DFT results

Within LAK, Li8HfO6 in R-3 (at a pressure of 2.5 GPa) is found to have a calculated bandgap of 6.31 eV. An ultrathin sheet of GeSb2Se4 (in-plane uniaxial ε = -2%, ⊥ shortest lattice translation) was studied in HSEsol (remark: doubtful: the step to a band edge, which was taken from another method's bands, may not hold here), where its calculated bandgap equals 0.30 eV. Within r²SCAN, Mg3Hg3S5Se in P3m1 is found to have a calculated bandgap of 0.50 eV. In2GaAlO6 in Cm (+2% isotropic strain within the (001) plane) was studied in HSE06+D4, where its calculated bandgap equals 2.85 eV. Within LDA, CuAl2 in I4/mmm (fixed RuAl2 cell) is found to have a calculated bandgap of 0.00 eV. In the lab, unstrained CuAl2 (CuAl2 type, I4/mcm) shows a band gap of 0 eV (a metal, no gap). Within GGA-PBE, AlN in Fm-3m is found to have a calculated bandgap of 4.37 eV. Experimentally, AlN (phase not stated) has a band gap of 6.2 eV (298 K, second group's measurement, ±0.1 eV, optical absorption). Within HSE03, K2Na2H4SeS3 in Cm is found to have a calculated bandgap of 3.72 eV. Within HSEsol, KPdF3 in Pm-3m is found to have a calculated bandgap of 0.00 eV. AgCuCl2 in P3m1 (at a pressure of 2 GPa) was studied in GGA-PBE, where its calculated bandgap equals 0.37 eV. Cd3Hg2Se5 in I-4m2 was studied in HSE, where its calculated bandgap equals 0.79 eV. An ultrathin sheet of Ga2SeS was studied in LDA (remark: doubtful: the result may owe much to the strain of another method's geometry), where its calculated bandgap equals 1.81 eV. SnZnO2 in P4mm (at a pressure of 2 GPa) was studied in r²SCAN+D3(BJ), where its calculated bandgap equals 1.32 eV. Within GGA-PBE, CrTaO4 in I41md (+3% biaxial strain in the (001) plane) is found to have a calculated bandgap of 1.22 eV. Measurements on unstrained CrTaO4 (alloy, P42/mnm) find a band gap of 2.82 eV (UV-vis diffuse reflectance). Sn3Si5 in P-43m (under uniaxial strain of +2.4% in the [111] direction, other dimensions fixed) was studied in GGA-PBE, where its calculated bandgap equals 0.35 eV. Within r²SCANh, PbSnO3 in I4/m is found to have a calculated bandgap of 2.54 eV. Experiment gives PbSnO3 (Fd-3m) a band gap of 2.8 eV (powder, UV-vis diffuse reflectance). Within LDA, In4Ga2P3Sb3 in Cm (+0.8% isotropic strain within the (001) plane) is found to have a calculated bandgap of 0.00 eV. Al5PAs4 in R3m was studied in HSE, where its calculated bandgap equals 2.07 eV. GaP was studied in GW (G₀W₀@PBE), where its calculated bandgap equals 2.08 eV. Experiment gives it a band gap of 2.26 eV (cubic, 300 K). Ge3Si in P3m1 (-4.5% biaxial strain in the (0001) plane, other dimensions held) was studied in B3PW91, where its calculated bandgap equals 1.08 eV. GaB3N3P in Pmm2 was studied in HSE06@PBE, where its calculated bandgap equals 2.37 eV. Cd6SeTe5 in Cmmm was studied in LDA, where its calculated bandgap equals 0.00 eV. Sr2GaTaO6 in Fm-3m was studied in WC, where its calculated bandgap equals 3.99 eV. TaMoS2Se2 in P3m1 (-4.5% biaxial strain in the (0001) plane) was studied in PW91, where its calculated bandgap equals 0.00 eV. cubic PbTiO3 in Pm-3m (started as Pm-3m) was studied in optB88-vdW+U, where its calculated bandgap equals 2.25 eV.